formula & symmetry & system & theory & remark & result & measured \\
\hline
tetragonal HN$_4$NiSc$_4$ & I4/mmm & - & r2SCAN & - & incompressibility 197 GPa & - \\
orthorhombic B$_3$Ni$_4$ & Pnma & - & r2SCAN & - & volume 8.2 Å3/atom & volume 8.36 Å³/atom (diffraction) \\
cubic AlBe$_4$Ru & F-43m & - & r2SCAN with the coupling to phonons & - & electronic specific heat coefficient γ calculated with r2SCAN 6.95 mJ/(mol K²) & - \\
trigonal Ca$_3$ClS & P-3m1 & - & vdW-DF3-opt2 & - & density ρ 2.09 g/cc; energy above the convex hull of competing phases 64 meV/atom; total density of states (TDOS) at E$_F$ 0.52 per eV per atom & - \\
MnO$_3$V-II & - & double counting: following, bands: r2scan, kelvin: 600, wavelength: 5000 & r2SCAN+DMFT at 600 K with no U on the anions, paramagnetic, from the conductivity under 0.5 eV & - & DMFT plasma frequency from the optical conductivity below 0.5 eV 2.61 eV & - \\
monoclinic As$_{11}$Si$_2$ & P2/m & gap: HSE06, wavelength: 589, thickness: 500 & r2SCAN & - & calculated Kane parameter E$_p$ for the transition across the lowest direct bandgap 0.38 eV & - \\
B20 RhGe & P213 & - & r2SCAN & - & magnetic moment 0.00 μB per atom & - \\
monoclinic Be$_2$GaLiSe$_4$ & Pc & - & r2SCAN+rVV10 & - & G 34 GPa; E-modulus 86 GPa & - \\
rhombohedral tetraphosphorus triselenide & R3m & temperature: 600, bands: hse06, doping: 21 & Boltzmann transport at a constant relaxation time (r2SCAN's bands fitted to HSE06's, with spin-orbit coupling) & - & Seebeck coefficient at 600 K and an electron concentration of 10²¹ cm⁻³ in the constant relaxation time approximation -63 μV K⁻¹; electron conductivity effective mass at n = 10²¹ cm⁻³ and 600 K 1.40 mₑ; Fermi surface complexity factor at an electron concentration of 10²¹ cm⁻³ and 600 K 0.7; doping-optimized n-type power factor at 600 K for a 10 fs scattering time 12.6 μW/(cm K²); maximum n-type power factor along the best axis at 600 K (τ = 10 fs) 14.4 μW/(cm K²); n-type PF_best/PF_worst at 600 K and the optimal doping for the best axis 1.6 & - \\
cubic copper tantalum telluride & P-43m & temperature: 600, bands: hse06, carriers: electrons, doping: 19 & AMSET without the carriers' screening of phonons (r2SCAN's bands fitted to HSE06's, with spin-orbit coupling) & - & relative contribution of polar optical phonons to electron scattering in the pure crystal at 600 K 75 %; polar optical phonon scattering rate of electrons in the pure crystal at 600 K 24.9 per ps; σ (AMSET, n$_e$ = 10¹⁹ cm⁻³, T = 600 K) 39 S/cm; n-type Seebeck coefficient S (10¹⁹ cm⁻³, 600 K, AMSET) -517 μV K⁻¹ & - \\
monoclinic Ca$_2$GeSnTe$_4$ & Pm & - & r2SCAN+rVV10 & - & incompressibility 35 GPa & - \\
Tl2SrTiS4 & P2_12_12 & - & r2SCAN+rVV10 & - & magnetic moment 0.00 μB per atom & - \\
triclinic Ir$_2$Te$_5$ & P-1 & - & r2SCAN+rVV10 & - & incompressibility 82 GPa & - \\
tetragonal AlIrO$_4$ & I4$_1$md & - & r2SCAN & - & volume 9.7 Å3/atom & - \\
triclinic CoIr$_2$KTe$_8$ & P-1 & - & r2SCAN & - & volume 29.2 Å3/atom & - \\
cubic AlNiSi & F-43m & - & r2SCAN & - & density ρ 4.59 g/cc; energy above the convex hull of competing phases -9 meV/atom; cohesive energy per atom 4.83 eV atom⁻¹; total density of states (TDOS) at E$_F$ 0.33 per eV per atom & - \\
tetragonal AlInP$_2$ & I-42d & temperature: 300, bands: hse06, carriers: electrons, doping: 19 & perturbation theory (r2SCAN) & - & high-frequency dielectric constant ε$_∞$ used in the AMSET calculation 8.3 & - \\
rhombohedral Se$_2$Te & R-3m & - & HSE06+D3 & - & static dielectric constant 317.8 & - \\
cubic Ga$_2$Hf$_6$O & Fm-3m & - & HSE06 & - & calculated smallest direct gap 0.33 eV; calculated electronic band gap E$_g$ with SOC included 0.24 eV & - \\
AlSi2P & R3m & - & PBEsol & - & incompressibility 88 GPa & - \\
Co2C & Pnnm & - & r2SCAN & - & calculated energy band gap 0.00 eV & - \\
trigonal As$_2$Sb$_4$Te$_3$ & P-3m1 & - & r2SCAN+D4 & - & ΔH$_f$ -0.03 eV atom⁻¹ & - \\
monazite-type neodymium(III) arsenate & - & - & r2SCAN+rVV10 & - & ΔH$_f$ -2.62 eV atom⁻¹ & - \\
hexagonal Nb$_3$O$_6$Ti & P6$_3$22 & - & r2SCAN+U & - & ΔH$_f$ -2.81 eV atom⁻¹ & - \\
B20 MnSi & P213 & - & r2SCAN & - & G 107 GPa; E-modulus 269 GPa & - \\
cubic AlReSc$_2$ & Fm-3m & - & r2SCAN & - & magnetic moment 0.00 μB per atom & - \\
tetragonal Au$_2$BaS$_2$ & I4$_1$/amd & temperature: 600, bands: hse06, carriers: holes, doping: 19 & perturbation theory (r2SCAN) & - & high-frequency dielectric constant ε$_∞$ used in the AMSET calculation 6.0 & - \\
orthorhombic GeRhTc$_8$ & Amm2 & - & r2SCAN & - & volume 14.1 Å3/atom & - \\
tetragonal As$_4$Cd$_2$Si & I-4 & - & r2SCAN & - & volume 24.2 Å3/atom & - \\
orthorhombic Al$_2$Ge$_2$Sr$_3$ & Immm & - & r2SCAN & - & volume 28.3 Å3/atom & - \\
orthorhombic calcium pyrotantalate & Imma & - & r2SCAN & - & density ρ 6.46 g/cc; energy above the convex hull of competing phases 21 meV/atom; cohesive energy per atom 6.94 eV atom⁻¹ & - \\
orthorhombic molybdenum oxide trifluoride & Imm2 & temperature: 300 & r2SCAN+U+rVV10 & without scattering by spins & maximum directional κ$_L$ at 300 K from the r2SCAN+U phonon Boltzmann transport equation 6.88 W m⁻¹ K⁻¹; average lattice thermal conductivity of the isotopically pure crystal at 300 K (BTE, r2SCAN+U) 3.98 W m⁻¹ K⁻¹; κ$_L$ along a at 300 K (BTE, r2SCAN+U) 6.88 W m⁻¹ K⁻¹; κ$_{lat}$,b (300 K, BTE, r²SCAN+U) 2.02 W m⁻¹ K⁻¹; c-axis lattice thermal conductivity at 300 K from the Boltzmann transport equation with r2SCAN+U 2.94 W m⁻¹ K⁻¹ & - \\